Calculated properties

[OFR2] rhombohedral lanthanum gallate, shear strain of +3.6% between the [0001] and [1-100] directions: electron band mass = 0.47 m0
[optB88-vdW] N-niobium(V) oxide, -3.6% equibiaxial strain in (001): computed Eg = 2.12 eV [lab value: Nb2O5 (phase not stated): band gap 3.4 eV (n-type)]
[r2SCAN] Hf4N5 (hafnium nitride) (space group C2/m, No. 12) (remark: doubtful): a-axis lattice constant = 10.64 Å
[PBEsol] SrCdW2O8 (space group I-4): electron band mass = 0.87 m0
[r2SCAN] potassium hexachlorotantalate(IV) (space group Fm-3m, No. 225), +1% equibiaxial strain in (110): computed Eg = 0.00 eV
[HSE06] Pt-Ag compound Pt3Ag5 (space group R-3m, No. 166) (remark: doubtful: it includes the strain energy of another functional's geometry): formation enthalpy = -0.05 eV/atom
[MACE-MPA-0+D3(BJ) (machine-learned potential)] SrLaPSe (space group R3m, No. 160): Voigt–Reuss–Hill shear modulus = 35.25 GPa, Young's modulus (Voigt–Reuss–Hill average) = 87.52 GPa, elastic stiffness c11 = 104.6 GPa, elastic stiffness c12 = 30.82 GPa, elastic stiffness c13 = 38.19 GPa, elastic stiffness c33 = 84.96 GPa
[r2SCAN] Sr-Rh-Hg-Ga compound SrRhHgGa2 (space group P4/mmm, No. 123): reflectance R at λ = 589 nm = 46.36 %, refractive index n (λ = 589 nm) = 3.257, refractive index n (λ = 193 nm) = 1.110, extinction coefficient κ (λ = 193 nm) = 1.779
[MEAM (force field)] titanium (space group R-3m, No. 166), +0.8% uniaxial deformation along [1-100]: mean atomic volume = 17.7 Å³/atom [lab value: unstrained Ti (P63/mmc): volume 17.66 Å³/atom (diffraction)]
[SCAN] Pb2Cd2S3Se (space group Pmm2, No. 25): formation enthalpy = -0.51 eV/atom
[r2SCAN] Ca-Au-Ag-Tl compound Ca3Au2AgTl3 (space group P-62m, No. 189), +3% equibiaxial strain in (0001): a-axis lattice constant = 8.380 Å, c-axis lattice parameter = 3.718 Å, ρ = 9.069 g/cm^3, average nearest-neighbor distance = 3.053 Å, distance from calcium to the closest atom in its first coordination shell = 3.169 Å, largest Ca–ligand distance in the first coordination shell = 3.718 Å
[optPBE-vdW] Au2CoSn (space group Fm-3m) (remark: not the ground state): min. optical phonon freq. at Γ (imag. as negative) = 77.42 cm⁻¹
[PBEsol] BeAs2 (beryllium arsenide) (space group C2/c, No. 15), -0.8% equibiaxial strain in (001) (remark: doubtful: the gap is so narrow that the bands may be inverted): electron band mass = 0.38 m0
[PBEsol] ordered Sr0.25Ca0.75O3 (space group C2, No. 5): formation enthalpy = -1.53 eV/atom
[HSE06] Nb3TiSi2Sn2 (space group P-6m2, No. 187): density of states within about 0.4 eV of the Fermi energy = 0.414 states/eV per atom
[EAM (force field)] Co-Ni compound CoNi (space group R-3m, No. 166): ΔE relative to P4/nmm = 138.9 meV atom⁻¹